Within GFN1-xTB (tight binding), wurtzite gallium arsenide (P6₃mc, no. 186) is found to have a Hill shear modulus of 30.10 GPa, a Young's modulus (Voigt–Reuss–Hill average) of 76.54 GPa and an E − E_ZB of 4.44 meV/atom. As measured, GaAs (F-43m) has a shear modulus of 46.6 GPa and a Young's modulus of 119 GPa (single crystal).
Sr2SnPbO6 (Fm-3m) was studied in MACE-MPA-0+D3(BJ) (machine-learned potential), where its Hill shear modulus equals 67.77 GPa, its Young's modulus (Voigt–Reuss–Hill average) equals 174.2 GPa, its elastic modulus C11 equals 265.7 GPa, its elastic modulus C12 equals 69.75 GPa, its elastic modulus C44 equals 52.76 GPa and its Poisson's ratio (Voigt–Reuss–Hill average) equals 0.285.